Computed values

According to HSE06, Al substituting for Zn (site 4 of 4) in MgZn2O3 (Pm) (substitution level 1/16) has a calculated widest gap near the Fermi level of 3.040 eV and a calculated gap between filled and empty levels of 0.000 eV. Experiment gives MgZn2O3 (alloy, P63mc) a band gap of 3.99 eV (film, optical transmission). At the r2SCAN level, Mo substituting for Ti (4-fold site) in Ti8C4N (R-3m) (substitution level 1/16) shows a density of states within about 0.4 eV of the Fermi level of 0.462 states/eV per atom. According to N12, Rb2CuTaS4 (Fddd) has a calculated smallest direct gap of 2.615 eV. According to r2SCAN, a (100) slab of ZrNb2N (P4/nmm) (film thickness 9.8 Å) has a density of states within about 0.2 eV of the Fermi level of 0.787 states/eV per atom. At the PBEsol level, a neutral Fe antisite on the Eu site in EuFe2P2 (I4/mmm) (periodic cell with 25 atoms) shows a mean outward shift of the defect site's first shell of neighbours of -0.009 Å and a largest shift of a host atom of 0.071 Å. According to PET-OMat-S (machine-learned potential), a (001) slab of Mn6FeCo5 (Immm) (film thickness 17.8 Å) has a surface energy of 2.4 J/m2. According to r2SCAN+SOC, the (010) surface of TiV2WN2 (Imm2) (6.3 Å film) (remark: doubtful: it includes the strain energy of another functional's geometry) has a surface energy of 2.1 J/m2. According to r2SCAN, PuSi2 (P6/mmm) (remark: not the ground state) has a density of states within about 0.4 eV of the Fermi level of 1.260 states/eV per atom, a spin polarisation near the Fermi level of 56.53 % and a largest spin moment on one atom of 5.125 μB. At the HSE06 level, a neutral Ar interstitial in LaPt2Zn4 (P4_2/mnm) (28-atom cell, chemical potentials of the pure elements) (remark: doubtful: it includes the strain energy of another functional's geometry) shows a formation energy of 5.7 eV. According to SevenNet-0 (machine-learned potential), Li substituting for Al in TiCu2Al (Fm-3m) (1 in 8) has a substitution energy of 1.2 eV. According to LDA, a (100) slab of IrAlO4 (Cmmm) (film thickness 9.3 Å) has a work function of 7.4 eV. At the PBEsol level, Sr4Zn3F14 (P-62m) shows a calculated widest gap near the Fermi level of 4.820 eV and a calculated gap between filled and empty levels of 4.820 eV. At the r2SCAN level, the (100) surface of Ba3In2Ge2 (Immm) (11.2 Å film) shows a surface energy of 0.7 J/m2. According to PET-MAD-S 1.6+D3(BJ) (machine-learned potential), CuGa3AsPTe2 (I2_12_12_1) has a transverse speed of sound in a polycrystal of 2.495 km/s and an elastic Debye temperature of 286.9 K. According to r2SCAN, H substituting for O (next to 2 Zr) in Ruddlesden-Popper Ba2ZrO4 (I4/mmm) (1 in 20) has a substitution energy of 6.0 eV. According to r2SCAN, CoPd4Ni4 (I4/mmm) has a net magnetic moment of 0.7 μB/atom.